* fluorite-type NiSi2, under biaxial strain of -1% in the (111) plane: GGA-PBE a-axis length 5.424 Å, D_calc 4.783 g/cm³, average nearest-neighbor distance 2.344 Å, shortest Ni nearest-neighbour distance 2.344 Å, maximum first-shell Ni–neighbour separation r_max 2.362 Å, strain along the (111) plane normal 0.911 % [experiment: unstrained NiSi2 (Fm-3m): density = 4.828 g/cm³ (X-ray); unstrained NiSi2 (cubic, Fm-3m): a = 5.406 Å]
* Ga2TeS (Fmmm, No. 69): GGA-PBEsol atomic volume 23.7 A^3/atom
* SrTaSn2Si2 (Amm2, No. 38): GGA-PBEsol computed band gap E_g 0.00 eV
* HfNb4N5 (I4/m), +4.5% shear strain between [001] and [100]: WC computed band gap E_g 0.00 eV
* Ge2Sb2Se2Te3 (Cm, No. 8), biaxially strained by +1.5% in the (100) plane, cell otherwise fixed: r²SCAN computed band gap E_g 0.15 eV
* FeTaS4 (P-6m2, No. 187): GGA-PBE magnetic moment per atom 0.24 μ_B/atom
* Y2ScGaN4 (Cm, No. 8): GGA-PBEsol (remark: doubtful) static k value 60.8
* CrN (I4/mmm, No. 139), P = 2.5 GPa: r²SCAN maximum atom-resolved spin moment 2.308 μ_B [experiment: CrN (orthorhombic antiferromagnetic, Pnma) at ambient pressure: ordered moment = 2.36 μB (for Cr, neutron diffraction)]
* Nb5MoN6 (P-6m2, No. 187), under biaxial strain of -1% in the (0001) plane: LDA a-axis length 2.905 Å, lattice parameter c 16.48 Å, D_calc 8.886 g/cm³, average nearest-neighbor distance 2.160 Å, shortest N nearest-neighbour distance 2.136 Å, maximum first-shell N–neighbour separation r_max 2.185 Å
* MgHgO2 (Pmn21): GGA-PBEsol enthalpy of formation -1.46 eV/atom
* Cd5STe4 (I4/mmm, No. 139), P = 1.5 GPa: GGA-PBE atomic volume 26.6 A^3/atom
* Sb3GaSe4Te2, atomically thin sheet, +1% equibiaxial in-plane strain: GLLB-SC computed E_g^dir 0.960 eV